| Crystal | Symmetry | System | Method | Remark | Volume [Å³ per atom] | experiment |
|---|---|---|---|---|---|---|
| Mg2ZnCdTi2O8 | Imm2 | - | PBE0 | - | 11.2 | - |
| indium vanadate (InVO4) | Pnc2 | - | DFT-r2SCAN | - | 11.4 | InVO4 (Cmcm): volume 13.53 Å³/atom (diffraction) |
| In2AlP2As | Cm | at 0.5 GPa | DFT-HSE06 | - | 24.5 | - |
| La3AuZn2 | P4/mmm | - | DFT-PBEsol | - | 25.3 | - |
| SrFeOsO6 | P312 | - | DFT-PBEsol | doubtful | 12.9 | - |
| niobium (Nb) | Fddd | at 3 GPa | MEAM (force field) | doubtful: it relaxed to a cell whose proportions differ from the given one's by over 8% | 17.7 | Nb (Im-3m) at ambient pressure: volume 17.98 Å³/atom (diffraction) |
| Sr4Ir2Pt2C3N | Fmmm | - | DFT-r2SCAN | - | 19.6 | - |
| Mg2CdZnTe4 | Cm | - | DFT-PBEsol | - | 32.2 | - |
| GaBP2 | P-4m2 | - | DFT (LDA) | - | 15.2 | - |
| KHCl2 | R-3m | - | DFT-r2SCAN | - | 30.7 | - |
| silicon carbide (SiC) | I2_12_12_1 | at 10 GPa | vdW-DF2 | - | 11.0 | SiC (R3m) at ambient pressure: volume 10.35 Å³/atom (diffraction) |
| B3NP2 | Imm2 | ε_[001] = +1.2%, uniaxial | PET-OMAD-S (machine-learned potential) | - | 9.6 | - |
| Cd6S5Se | P31m | - | DFT-r2SCAN | - | 25.9 | - |
| Ge3As4 | P-43m | - | mBEEF | - | 22.8 | - |
| Ru2NiAl3 | P4/mmm | - | DFT-r2SCAN | - | 12.8 | - |
| NaIr2 | Fd-3m | - | MS-PBEl | - | 16.7 | - |